Calculated properties

formula	symmetry	case	theory	remark	result	observed
MgO	-	-	PBEsol	-	cell volume per atom 9.3 Å^3/atom	volume 9.34 Å³/atom (diffraction)
beta-SiC	-	ε = +2% along [110], all other strain components zero	revPBE+D3(BJ)	doubtful: the result may have an error that comes from the set-up or the analysis	conduction-band effective mass 0.30 m0	unstrained SiC (3C, F-43m): electron mass 0.32 m_e (conductivity)
GaN	-	-1% uniaxial strain parallel to [0001]	GFN1-xTB (tight binding)	-	E_strained − E_unstrained 0.750 meV per atom; tension-positive uniaxial stress -1.845 GPa	-
Zr₂TiC₃	#164	-	vdW-DF2	-	density of electronic states g(E) within roughly 0.2 eV on either side of the Fermi level 0.156 states/eV per atom	-